PET-OMat-S (machine-learned potential) run on hexagonal CuCoNi2 (space group P-6m2) finished: c44 = 59.79 GPa, Hill-averaged Poisson ratio = 0.314, speed of sound (longitudinal, polycrystalline) = 5.608 km s⁻¹, transverse sound velocity v_t of the polycrystalline aggregate = 2.919 km s⁻¹, elastic Debye temperature θ_D = 436.7 K
DFT (LDA) run on orthorhombic In3GaAs3Bi (space group Amm2) finished: formation energy per atom = -0.1 eV per atom
r2SCAN+SOC run on rhombohedral Th3Au4 (space group R-3) finished: calculated energy gap = 0.0 eV
PET-OMAD-S+D3(BJ) (machine-learned potential) run on orthorhombic SnF2Br2 (space group Cmmm), ε_biax = +2.4% in the (010) plane finished: softest optical mode frequency at q = 0 (negative if unstable) = 44.60 cm-1
DFT-PBEsol run on MoReS3Se, atomically thin sheet, biaxially strained in plane by -0.5% (remark: doubtful) finished: work function Φ = 4.3 eV
PBE+U run on monoclinic Ag2FeGeO4 (space group Pc) finished: net magnetic moment μ = 0.5 μ_B/atom
WC run on chalcopyrite CdSiAs2 finished: calculated energy gap = 0.5 eV; vs observed: band gap = 1.6 eV (chalcopyrite, 298 K)
LAK run on Hg2SnS2Te (space group Imm2) (remark: doubtful: it includes the strain energy of another functional's geometry) finished: formation energy per atom = 0.0 eV per atom
rev-vdW-DF2 run on trigonal Nb2Si6C5Ge3 (space group P3m1) finished: calculated density = 4.618 g/cm³, mean NN distance = 2.061 Å, lattice parameter a = 3.106 Å, unit-cell edge length c = 27.21 Å, first-shell ⟨d⟩ at the Nb site = 2.029 Å
r2SCAN+D3(BJ) run on trigonal TiSn2S3Se3 (space group P3m1), ε_biax = -0.8% in the (0001) plane finished: ε_⊥ (normal to the (0001) plane) = 0.580 %
PBE+D2 run on tetragonal FeRu (space group P4/mmm), -0.5% uniaxial strain parallel to [100] (remark: doubtful) finished: cell volume per atom = 12 A^3/atom
MS2 run on rhombohedral SnSi4CGe4 (space group R3m) finished: cell volume per atom = 20 A^3/atom
DFT-PBEsol run on 2H delafossite AgCoO2, ε_biax = +1.5% in the (0001) plane finished: strain energy = 4.972 meV atom⁻¹, mean in-plane stress σ_∥ (positive = tensile) = 4.820 GPa
DFT-r2SCAN run on trigonal Hf2Zr2S3Se5 (space group P3m1), ε_biax = +1% in the (0001) plane finished: calculated energy gap = 0.6 eV
DFT-PBEsol run on antiperovskite Ca3PbO, +1% uniaxial strain parallel to [110] finished: cell volume per atom = 22 A^3/atom; vs observed: unstrained Ca3PbO (Pm-3m): volume = 22.77 Å³/atom (diffraction)
DFT (LDA) run on PbHgSe2 (space group R3m) finished: conduction-band effective mass = 0.18 mₑ
optB88-vdW run on orthorhombic Mg5ZnO6 (space group Cmmm), at 2.5 GPa finished: cell volume per atom = 10 A^3/atom
DFT-PBEsol run on MgTiO3 (space group I4/mcm) (remark: doubtful) finished: hole eff. mass (directional harmonic avg.) = 0.597 mₑ
MACE-MPA-0 (machine-learned potential) run on MnS (space group Cmc21) finished: cell volume per atom = 23 A^3/atom; vs observed: MnS (F-43m): volume = 21.95 Å³/atom (diffraction)
DFT-r2SCAN run on hexagonal LaPd5 (space group P6/mmm), ε_biax = -3% in the (0001) plane finished: DOS within ~0.2 eV of E_F = 0.660 states/eV per atom, strain energy = 27.43 meV atom⁻¹, mean in-plane stress σ_∥ (positive = tensile) = -8.696 GPa
DFT-PBE run on PtAsF, atomically thin sheet, +3% in-plane uniaxial strain perpendicular to the shortest lattice vector, other dimensions fixed (remark: doubtful) finished: E_vac − E_VBM = 6.0 eV
GLLB-SC run on tetragonal CaTiO3 (space group I4/mcm) (remark: doubtful) finished: hole eff. mass (directional harmonic avg.) = 2.120 mₑ
DFT-r2SCAN run on cubic KOs2S6 (space group Fd-3m), at 4 GPa finished: cell volume per atom = 22 A^3/atom
DFT (LDA) run on hexagonal AlB2N3 (space group P6_3/mmc) finished: DOS within ~0.4 eV of E_F = 0.380 states/eV per atom